Calculated properties

With r2SCAN, we obtain for Nb₃CO₂ [Amm2] a cell volume per atom of 11.9 Å3/atom. Calculations on SrAuAs [P6₃/mmc] with PET-OMat-S (machine-learned potential) yield a cell volume per atom of 25.5 Å3/atom. With EAM (force field), we obtain for WCo3Al2 [P4/mmm] (-1.5% biaxial strain in the (001) plane) (remark: doubtful: it relaxed to a cell whose proportions differ from the given one's by over 8%) a cell volume per atom of 13.9 Å3/atom. With HSE06, we obtain for Zn4SSe2Te [C2/m] a cell volume per atom of 19.8 Å3/atom. With HSE06, we obtain for CdHg₂SnTe₄ [I4̄] a cell volume per atom of 38.1 Å3/atom. Calculations on Zr2Sb [P4/nmm] with HSE06 yield a cell volume per atom of 22.3 Å3/atom. With PBEsol+D3(BJ), we obtain for MgHg₂Te₃ [Imm2] (pressurized to 4 GPa) (remark: doubtful: it relaxed to a cell whose proportions differ from the given one's by over 8%) a cell volume per atom of 30.7 Å3/atom. Calculations on MnRh₂Al₃ [P4/mmm] ((001) in-plane biaxial strain of -1.5%) with SevenNet-0 (machine-learned potential) yield a cell volume per atom of 13.4 Å3/atom. Calculations on Hf₂RhCu₃ [P4mm] (pressurized to 8 GPa) with vdW-DF3-opt1 yield a cell volume per atom of 14.3 Å3/atom. With r2SCAN, we obtain for CsK₃H₄ [I4/mmm] ((001) in-plane biaxial strain of +2.4%) a cell volume per atom of 26.6 Å3/atom. With OFR2, we obtain for InAlN2 [P3m1] (at 6 GPa) a cell volume per atom of 12.5 Å3/atom. Calculations on BaMgPdCd [R3m] with HSEsol yield a cell volume per atom of 27.8 Å3/atom. Calculations on HfIn₂Al [I4̄m2] with LDA yield a cell volume per atom of 19.5 Å3/atom. Calculations on Rh₄NiAu [P4/mmm] with HSE06 yield a cell volume per atom of 13.7 Å3/atom. With r2SCAN, we obtain for AgTaCl₆ [R3̄] ((0001) in-plane biaxial strain of -0.75%) a cell volume per atom of 24.9 Å3/atom. Calculations on RuGe [Pm-3m] with LDA yield a cell volume per atom of 13.2 Å3/atom. With MS0, we obtain for Mg₂Zn₂S₃Te [P3m1] a cell volume per atom of 23.5 Å3/atom. With r2SCAN+rVV10, we obtain for BN (boron nitride) [P6̄m2] a cell volume per atom of 8.7 Å3/atom. When BN (F-43m) is measured, the volume is 5.91 Å³/atom (diffraction). Calculations on InAl₂BAs₄ [P3m1] with GFN1-xTB (tight binding) yield a cell volume per atom of 20.5 Å3/atom. With SevenNet-0 (machine-learned potential), we obtain for 2H-ScCuO2 [P63/mmc] (-3% uniaxial strain along [1-100]) a cell volume per atom of 12.9 Å3/atom. As measured, unstrained ScCuO2 (P63/mmc) has a volume of 12.78 Å³/atom (200 K, diffraction). Calculations on Sc₄S [R3̄m] with MS1 yield a cell volume per atom of 23.2 Å3/atom. Calculations on YSc₂InN₄ [Pmmm] with r2SCAN yield a cell volume per atom of 12.6 Å3/atom. Calculations on Pt₂CuGa [Fmmm] with r2SCAN+D3(BJ)-ATM yield a cell volume per atom of 13.8 Å3/atom. With HSE06, we obtain for HgMg₃SeTe₃ [P3m1] a cell volume per atom of 32.2 Å3/atom.